First-principles data

Formula	Space group	Case	Functional	Remark	Result	experiment
TiW2Te6	No. 187	-	optB88-vdW	-	electronic density of states near the Fermi level (within about 0.2 eV) 0.216 states/eV per atom	-
Pu2Pt2In	P4/mbm	-	HISS	not the ground state	magnetization M 2.03 μB/atom	-
barium lutetium tantalate	No. 123	-	r2SCAN	-	theoretical bandgap 0.55 eV	-
Hf3TiO8	R-3m	at 12 GPa	HSE06	-	theoretical minimum direct band gap 3.810 eV	-
Cd4FeHf	No. 216	-	PBEsol	not the ground state; doubtful	magnetization M 0.24 μB/atom	-
Pd8Mo	No. 139	biaxially strained by +1.5% in the (001) plane, cell otherwise fixed	r2SCAN	-	mean distance to the closest neighbouring atom 2.728 angstrom; distance from molybdenum to the closest atom in its first coordination shell 2.739 angstrom; longest Mo–neighbour distance in the first coordination sphere 2.748 angstrom	-
C5N4	No. 161	+3% isotropic strain within the (11-20) plane	mTASK	-	lowest photon energy hν with α ≥ 10 μm⁻¹ 7.778 eV; R(589 nm) 4.914 %; index of refraction at 589 nm 1.570; 589 nm extinction coefficient 0.000; index of refraction at 193 nm 1.867; 193 nm extinction coefficient 0.000	-
BaSrTl2I6	R3	+3% uniaxial strain along [0001]	PBEsol	-	atomic volume 47.8 Å^3/atom	-
GaZn2Cu5	No. 139	under uniaxial strain of +3.6% in the [110] direction, other dimensions fixed	PBEsol	-	electronic density of states near the Fermi level (within about 0.2 eV) 0.289 states/eV per atom; energy relative to the unstrained structure 8.876 meV/atom; longitudinal stress in uniaxial tension (+) or compression (−) 6.480 GPa	-
LaZnAl2Sn	I4mm	-	LDA	-	electronic density of states near the Fermi level (within about 0.2 eV) 0.541 states/eV per atom	-
HfZr2Zn3	I4/mmm	I4/mmm order with 67% unlike pairs	PET-OMAD-S (machine-learned potential)	-	Hill shear modulus 36.61 GPa; VRH Young's modulus 99.20 GPa; highest zone-center phonon frequency of the computed cell 233.6 cm-1; configurational energy (P4/mmm ordering taken as zero) 0.213 meV/atom; Poisson's ratio (Hill) 0.355; longitudinal wave speed cL in a polycrystal 4.318 km s⁻¹	-
MnFe4Al3	P4/mmm	+2% uniaxial strain along [001]	HSE06	doubtful: the cell isn't fully relaxed	electronic density of states near the Fermi level (within about 0.2 eV) 0.331 states/eV per atom; spin polarisation of the electronic states near the Fermi level -42.68 %; maximum local spin moment 4.014 Bohr magnetons; energy relative to the unstrained structure 86.09 meV/atom; longitudinal stress in uniaxial tension (+) or compression (−) 4.719 GPa	-
BiLa3Se2	No. 164	under 1.5 GPa	LAK	-	electronic density of states near the Fermi level (within about 0.2 eV) 0.455 states/eV per atom	-
sodium thiophosphate	No. 31	-	r²SCAN+D3(BJ)	-	theoretical minimum direct band gap 3.338 eV	Na3PS4 (P-421c): band gap 4.05 eV (powder, UV-vis diffuse reflectance)
RhAgCu2	Pmm2	-	r2SCAN	-	atomic volume 13.6 Å^3/atom	-
Pd3TeSe5	No. 146	in the unit cell of Pt3TeSe5	rev-vdW-DF2	-	electronic density of states near the Fermi level (within about 0.2 eV) 0.439 states/eV per atom	-
chalcopyrite copper aluminium diselenide	No. 122	biaxially strained by +3% in the (100) plane, cell otherwise fixed	optB86b-vdW+U	-	hole effective mass (harmonic mean over directions) 0.382 m_e	-
PdCoAu6	I4/mmm	-	MVS	-	magnetization M 0.27 μB/atom	-
MnPtCu2	P4/mmm	-	r2SCAN	-	atomic volume 13.3 Å^3/atom	-
Ba2SnTiO6	Fm-3m	-4.5% uniaxial strain along [110]	PET-MAD-S 1.6 (machine-learned potential)	-	energy relative to the unstrained structure 24.70 meV/atom; longitudinal stress in uniaxial tension (+) or compression (−) -13.39 GPa	-
ZnBiPTe	No. 166	-0.5% isotropic strain within the (0001) plane	HSE06+D3	-	theoretical minimum direct band gap 1.035 eV	-
C4H4N8	No. 14	under 6 GPa	r²SCAN+D3(BJ)	doubtful	hole effective mass (harmonic mean over directions) 2.076 m_e	-
MnCa2I6	No. 148	-	LDA	doubtful	conduction-band effective mass 2.62 m_e	-
xenon difluoride	No. 139	+0.75% uniaxial strain parallel to [001]	rVV10	-	theoretical bandgap 2.30 eV	-
PbVGe	No. 151	-	PET-OMat-S (machine-learned potential)	-	min. optical phonon freq. at Γ (imag. as negative) 49.65 cm-1	-
Ni3Co3FeMn	No. 65	-	r2SCAN	doubtful: it includes the strain energy of another functional's geometry	heat of formation -0.06 eV/atom	-
Sc2PdNi3Al2	P3m1	-	PBEsol	-	heat of formation -0.67 eV/atom	-
CdGeCl4	No. 12	in the unit cell of CdGeBr4	evGW0@PBEsol	-	theoretical bandgap 4.83 eV	-
B5PAs3Sb	R3m	-0.5% biaxial strain in the (0001) plane	r2SCAN	-	out-of-plane strain normal to (0001) 0.111 %	-
TiBaAs2	No. 194	-	r2SCAN	-	heat of formation -1.10 eV/atom	-
GaSrSiH	No. 156	-2.4% isotropic strain within the (10-10) plane	SOGGA	-	energy relative to the unstrained structure 8.182 meV/atom; half-trace of the in-plane stress tensor (compression negative) -3.137 GPa	-
HgCdSSe	No. 156	-	PET-OMat-S (machine-learned potential)	-	bulk elastic modulus 47 GPa	-